Simulation summary

[r²SCAN] Ti2NbFe3C (I41/amd): largest atomic moment = 2.53 μB, magnetisation = 0.66 T, size of the spin polarisation at Fermi level = 4 %, lead of parallel spins over the best other order = 184 meV per magnetic atom
[PBE] Gd2Ge2Mg (P4/mbm, #127): largest atomic moment = 7.01 μB, magnetisation = 0.00 T, size of the spin polarisation at Fermi level = 0.0 %, lead of parallel spins over the best other order = -9 meV per magnetic atom
[r²SCAN] CeGa6Ni (P4/mmm, #123): largest atomic moment = 0.98 μB, size of the spin polarisation at Fermi level = 0.0 %
[r²SCAN] Fe2Co2RhIr3 (P4mm) (remark: the magnetic order is undecided): largest atomic moment = 3.08 μB, magnetisation = 1.21 T, size of the spin polarisation at Fermi level = 19 %, lead of parallel spins over the best other order = 3 meV per magnetic atom
[r2SCAN+U+rVV10] Fe2LuO4 (R-3m, #166): largest atomic moment = 3.63 μB, magnetisation = 0.00 T, size of the spin polarisation at Fermi level = 0.0 %, lead of parallel spins over the best other order = -13 meV per magnetic atom; vs experiment: net moment = 0.414 μB/atom (a saturated moment, from the magnetisation)
[r²SCAN] AlNi2O6Sr (P-1, #2): largest atomic moment = 0.81 μB
[r2SCAN+U+rVV10] double perovskite Cl6Cs2FeNa (Fm-3m, #225): largest atomic moment = 4.09 μB, magnetisation = 0.00 T, lead of parallel spins over the best other order = -6 meV per magnetic atom; vs experiment: ordered moment = 3.4 μB (for Fe, 1.5 K, neutron powder diffraction)
[r2SCAN+U] H2MnO5P2 (C2, #5): largest atomic moment = 4.08 μB, magnetisation = 0.00 T, lead of parallel spins over the best other order = -2 meV per magnetic atom
[r²SCAN] CrH4Rb2 (P4/mmm, #123): largest atomic moment = 2.64 μB, magnetisation = 0.00 T, lead of parallel spins over the best other order = -29 meV per magnetic atom
[r2SCAN+rVV10] FeI2Li3Se2 (P-4m2, #115): largest atomic moment = 3.55 μB, magnetisation = 0.00 T, lead of parallel spins over the best other order = -389 meV per magnetic atom
[r²SCAN] CoPtH2 (R-3m): largest atomic moment = 1.50 μB, magnetisation = 0.00 T, size of the spin polarisation at Fermi level = 0.0 %, lead of parallel spins over the best other order = -262 meV per magnetic atom
[r2SCAN+rVV10] Fe2S3 (Cmc2_1, #36): largest atomic moment = 3.31 μB, magnetisation = 0.00 T, lead of parallel spins over the best other order = -573 meV per magnetic atom
[r²SCAN] CoO2 (Pnnm, #58): largest atomic moment = 0.55 μB, magnetisation = 0.46 T, size of the spin polarisation at Fermi level = 100 %, lead of parallel spins over the best other order = 40 meV per magnetic atom
[PBE] Fe2Ni2Y (I4/mmm, #139): largest atomic moment = 2.61 μB, magnetisation = 0.93 T, size of the spin polarisation at Fermi level = 69 %, lead of parallel spins over the best other order = 35 meV per magnetic atom
[r²SCAN] Br3RbTi (P6_3/mmc, #194): largest atomic moment = 1.47 μB, magnetisation = 0.00 T, lead of parallel spins over the best other order = -94 meV per magnetic atom
[r2SCAN+rVV10] Be2EuGe2Li2 (R-3m, #166): largest atomic moment = 6.76 μB, magnetisation = 0.00 T, size of the spin polarisation at Fermi level = 0.0 %, lead of parallel spins over the best other order = -8 meV per magnetic atom
[r2SCAN+U] FeLa2MoO8 (I-4, #82): largest atomic moment = 3.29 μB, magnetisation = 0.28 T, lead of parallel spins over the best other order = 2 meV per magnetic atom
[HSE06] Ba3Fe2O7 (Cmce): largest atomic moment = 3.23 μB, magnetisation = 0.00 T, lead of parallel spins over the best other order = -4 meV per magnetic atom
[r2SCAN+rVV10] CuI2O2Sr2 (I4/mmm, #139): largest atomic moment = 0.50 μB, magnetisation = 0.00 T, lead of parallel spins over the best other order = -75 meV per magnetic atom
[r²SCAN] Bi3Lu5Mo (P6_3/mcm, #193): largest atomic moment = 0.17 μB, magnetisation = 0.04 T, size of the spin polarisation at Fermi level = 0.0 %, lead of parallel spins over the best other order = 1 meV per magnetic atom
[r2SCAN+U] Lu3Ni2TaO9 (P21/c): largest atomic moment = 1.66 μB, lead of parallel spins over the best other order = -45 meV per magnetic atom
[r²SCAN] MnOs (Pm-3m, #221): largest atomic moment = 3.26 μB, magnetisation = 1.31 T, size of the spin polarisation at Fermi level = 81 %, lead of parallel spins over the best other order = 72 meV per magnetic atom
[PBE] Cs4MnS4Sr (I222, #23): largest atomic moment = 4.05 μB, magnetisation = 0.00 T, lead of parallel spins over the best other order = -2 meV per magnetic atom
[r2SCAN+U] CrMn2O6Ru (R3, #146): largest atomic moment = 4.04 μB, magnetisation = 1.11 T, lead of parallel spins over the best other order = 13 meV per magnetic atom